{"formula": "rhombohedral AlGeSe", "sg": "R-3m, No. 166", "xc": "HSE", "calculated band gap [eV]": 1.38}
{"formula": "monoclinic RhSi29N40", "sg": "Pm, No. 6", "xc": "r²SCAN", "calculated band gap [eV]": 0.65}
{"formula": "rhombohedral AlGeTe", "sg": "R-3m, No. 166", "xc": "DD-RSH-CAM with spin-orbit coupling", "calculated band gap [eV]": 1.43}
{"formula": "tetragonal CdBeSi2P4", "sg": "I-4, No. 82", "xc": "r²SCAN+rVV10", "calculated band gap [eV]": 1.58}
{"formula": "trigonal SnCaTeO6", "sg": "P312, No. 149", "xc": "HSE", "calculated band gap [eV]": 4.69}
{"formula": "orthorhombic NbSiO4", "sg": "Pnma, No. 62", "xc": "HSE", "calculated band gap [eV]": 2.10}
{"formula": "Sc5SbTe5", "sg": "C2/m", "xc": "HSE", "calculated band gap [eV]": 0.00}
{"formula": "Ba2HfTiO6", "sg": "P4mm", "xc": "HSE", "calculated band gap [eV]": 4.07, "experiment": "BaHf0.5Ti0.5O3 (alloy, amorphous): optical gap = 4.6 eV (film, spectroscopic ellipsometry)"}
{"formula": "rhombohedral HfSc4N4", "sg": "R-3m, No. 166", "xc": "HSE", "calculated band gap [eV]": 0.00}
{"formula": "monoclinic Cd11PtC12N24", "sg": "C2/m, No. 12", "case": "without spin polarization", "xc": "B3LYP", "calculated band gap [eV]": 3.32}
{"formula": "LaAuSb2", "sg": "P4/nmm", "xc": "HSE", "calculated band gap [eV]": 0.00, "experiment": "band gap = 0 eV (a metal, no gap)"}
{"formula": "trigonal Ba3Fe3Ge2NbO14", "sg": "P321, No. 150", "xc": "r²SCANh", "calculated band gap [eV]": 3.49}
{"formula": "monoclinic Sr3Si2As4", "sg": "C2/c, No. 15", "xc": "DD-r²SCANH with spin-orbit coupling", "calculated band gap [eV]": 1.71}
{"formula": "monoclinic ScO2", "sg": "C2/m, No. 12", "xc": "DD-r²SCANH", "calculated band gap [eV]": 6.15}
{"formula": "orthorhombic Hf4BeSr23O32", "sg": "Cmmm, No. 65", "xc": "G0W0 with spin-orbit coupling", "calculated band gap [eV]": 5.12}
{"formula": "downeyite (SeO2)", "xc": "HSE", "calculated band gap [eV]": 5.07}
{"formula": "trigonal Zr6CN2", "sg": "P-31m, No. 162", "xc": "r²SCAN", "calculated band gap [eV]": 0.00}
{"formula": "triclinic Cu2TeCl2", "sg": "P-1, No. 2", "xc": "HSE", "calculated band gap [eV]": 0.43}
{"formula": "rhombohedral CuGePS", "sg": "R3m, No. 160", "xc": "HSE", "calculated band gap [eV]": 0.66}
{"formula": "AcAlO3", "sg": "Pm-3m", "xc": "HSE", "calculated band gap [eV]": 5.58}
{"formula": "monoclinic MoV8Sc7O32", "sg": "C2, No. 5", "xc": "HSE", "calculated band gap [eV]": 1.14}
{"formula": "orthorhombic WGe2", "sg": "Pnma, No. 62", "xc": "revTPSS", "calculated band gap [eV]": 0.00}
{"formula": "orthorhombic InAu2Ge", "sg": "Pmmn, No. 59", "xc": "r²SCAN", "calculated band gap [eV]": 0.00}
{"formula": "hexagonal Tl3CO3F", "sg": "P6_3/m, No. 176", "xc": "HSE", "calculated band gap [eV]": 3.47}
{"formula": "InGaTeSe", "sg": "P-6m2", "xc": "DD-RSH-CAM with spin-orbit coupling", "calculated band gap [eV]": 1.16}
{"formula": "trigonal VMg2O3", "sg": "P-3m1, No. 164", "xc": "HSE", "calculated band gap [eV]": 3.15}
{"formula": "Ba2SnTe3", "sg": "Pnma", "xc": "r²SCAN+rVV10", "calculated band gap [eV]": 1.73}
{"formula": "tetragonal ZnHgCa14O16", "sg": "P4/mmm, No. 123", "xc": "HSE", "calculated band gap [eV]": 2.77}
{"formula": "MgScAlO4", "sg": "P2/m", "xc": "HSE", "calculated band gap [eV]": 5.97}
{"formula": "tetragonal Be4Te3Se", "sg": "P-4m2, No. 115", "xc": "HSE06 with spin-orbit coupling", "calculated band gap [eV]": 2.33}
{"formula": "hexagonal ZnKP", "sg": "P6_3/mmc, No. 194", "xc": "HSE", "calculated band gap [eV]": 1.67}
{"formula": "tetragonal LaSeF", "xc": "r²SCAN", "calculated band gap [eV]": 1.65, "experiment": "band gap = 2.2 eV"}